Within PBE+D3(BJ), Br substituting for Se (site 2 of 2) in BiSb3Se2Te4 in P1 (1 in 6) is found to have a lattice parameter a of 4.223 Å, a cell length b of 7.447 Å, a unit-cell parameter c of 10.10 Å, an average distance from the impurity site to the 3 nearest atoms of 3.073 Å and a change in average atomic volume of 1.454 %.

A Cd-on-Al substitution (Cd_Al) in chalcopyrite copper aluminum ditelluride (1/8 substitution) was studied in PBE, where its lattice parameter a equals 6.098 Å, its unit-cell parameter c equals 12.25 Å, its average distance from the impurity site to the 4 nearest atoms equals 2.817 Å and its change in average atomic volume equals 1.156 %.

Within PBEsol, W substituting for Cr in Ti3CrN4 in Pm-3m (1 in 4) is found to have a lattice parameter a of 4.191 Å, an average distance from the impurity site to the 6 nearest atoms of 2.143 Å and a change in average atomic volume of 1.056 %.

Sc5InN6 in P-3m1 was studied in r2SCAN, where its lattice parameter a equals 3.214 Å and its unit-cell parameter c equals 15.65 Å.

Mg₄SeTe₃ in Cm, no. 8 was studied in PBE, where its lattice parameter a equals 16.63 Å, its cell length b equals 4.521 Å and its unit-cell parameter c equals 7.819 Å.

Within PBE+D3(BJ), Pd3P2S8 in P-3m1 is found to have a lattice parameter a of 6.790 Å and a unit-cell parameter c of 7.258 Å. Experimentally, it has a = 6.836, c = 7.239 Å (diffraction).

A Li-on-Sn substitution (Li_Sn) in ScSnSe₂I in I4̄m2, no. 119 (1/5 substitution) was studied in PBE, where its lattice parameter a equals 4.464 Å, its unit-cell parameter c equals 16.58 Å, its average distance from the impurity site to the 6 nearest atoms equals 2.993 Å and its change in average atomic volume equals -3.474 %.

Within PBEsol, Nb2CN in R-3m is found to have a lattice parameter a of 3.126 Å, a unit-cell parameter c of 15.35 Å, a density ρ of 8.126 g/cm3, an average nearest-neighbor distance of 2.188 Å and a minimum atomic pair distance r_min of 2.162 Å.

Within PBE, Si₂CN₄ in Aea2, no. 41 is found to have a lattice parameter a of 5.528 Å, a cell length b of 14.01 Å and a unit-cell parameter c of 4.896 Å. As measured, Si2CN4 (Aea2) has a = 5.44, b = 13.58, c = 4.81 Å (powder, diffraction, on the paper's own axes).

A sheet of CoCrS₂Br₂ was studied in PBEsol, where its lattice parameter a equals 3.411 Å, its cell length b equals 4.510 Å and its thickness between the outermost atoms equals 5.492 Å.

Within PBEsol, a P-on-Ge substitution (P_Ge) (site 5 of 6) in SnSiGe₂ in P3m1, no. 156 (dopant: P, 5.56%) is found to have a lattice parameter a of 4.134 Å, a unit-cell parameter c of 20.12 Å, an average distance from the impurity site to the 4 nearest atoms of 2.508 Å and a change in average atomic volume of -0.243 %.

Within PBEsol, CdSc₂O₄ in R3m, no. 160 is found to have a lattice parameter a of 6.316 Å, a unit-cell parameter c of 16.15 Å, a density ρ of 4.755 g/cm3, an average nearest-neighbor distance of 2.059 Å and an average nearest-neighbor distance around Cd (CN = 4) of 2.273 Å.

Within LDA, a Sb-on-Se substitution (Sb_Se) in CuGaSeTe in I2₁2₁2₁, no. 24 (1/8 substitution) is found to have a lattice parameter a of 5.723 Å, a cell length b of 5.735 Å, a unit-cell parameter c of 11.49 Å, an average distance from the impurity site to the 4 nearest atoms of 2.518 Å and a change in average atomic volume of 1.180 %.

YSc₇N₈ in P2/m, no. 10 was studied in PBEsol, where its lattice parameter a equals 5.543 Å, its cell length b equals 3.199 Å and its unit-cell parameter c equals 10.61 Å.

TiRuO₄ in Cmmm, no. 65 was studied in PBE, where its lattice parameter a equals 6.547 Å, its cell length b equals 6.660 Å, its unit-cell parameter c equals 2.969 Å, its density ρ equals 5.463 g/cm3, its average nearest-neighbor distance equals 1.971 Å and its minimum atomic pair distance r_min equals 1.955 Å.

Within PBE+D3(BJ), Mg₃FCl₅ in P3m1, no. 156 is found to have a lattice parameter a of 3.534 Å and a unit-cell parameter c of 16.59 Å.

An I-on-Se substitution (I_Se) (site 1 of 2) in Zn₃SSeTe in P3m1, no. 156 (1/6 substitution) was studied in r2SCAN, where its lattice parameter a equals 4.103 Å, its unit-cell parameter c equals 20.00 Å, its average distance from the impurity site to the 4 nearest atoms equals 2.824 Å and its change in average atomic volume equals 3.268 %.

InSc₃N₄ in Pmm2, no. 25 was studied in r2SCAN, where its lattice parameter a equals 3.727 Å, its cell length b equals 4.552 Å and its unit-cell parameter c equals 6.468 Å.

Within PBEsol, an Ir-on-Fe substitution (Ir_Fe) in loellingite iron diarsenide (1/8 substitution) is found to have a lattice parameter a of 5.257 Å, a cell length b of 5.940 Å, a unit-cell parameter c of 2.881 Å, an average distance from the impurity site to the 6 nearest atoms of 2.448 Å and a change in average atomic volume of 2.267 %.

Within r2SCAN, a Ca-on-Sr substitution (Ca_Sr) in SrAg₂Ga in R3̄m, no. 166 (dopant: Ca, 12.5%) is found to have a lattice parameter a of 4.571 Å, a unit-cell parameter c of 16.02 Å, an average distance from the impurity site to the 14 nearest atoms of 3.504 Å and a change in average atomic volume of -1.065 %.

Within PBEsol, LuAgV₄O₁₂ in P1̄, no. 2 is found to have a lattice parameter a of 5.565 Å, a cell length b of 7.095 Å and a unit-cell parameter c of 7.154 Å.

fluorite-type CoSi2 in Fm-3m was studied in LDA, where its lattice parameter a equals 5.287 Å. In experiments on it, a = 5.363 Å (CaF2 type).

Na2FeCdAs2 in P-4m2 was studied in PBEsol, where its lattice parameter a equals 4.147 Å, its unit-cell parameter c equals 7.209 Å, its density ρ equals 4.875 g/cm3, its average nearest-neighbor distance equals 2.768 Å and its minimum atomic pair distance r_min equals 2.627 Å.

tungsten(VI) oxide in P2₁/c, no. 14 was studied in PBEsol, where its lattice parameter a equals 5.310 Å, its cell length b equals 5.265 Å, its unit-cell parameter c equals 7.713 Å, its density ρ equals 7.141 g/cm3, its angle between the a and c axes of the conventional cell equals 90.74 deg and its average nearest-neighbor distance around W (CN = 6) equals 1.919 Å. Measurements on WO3 (triclinic, P-1) find a density of 7.16 g/cm³.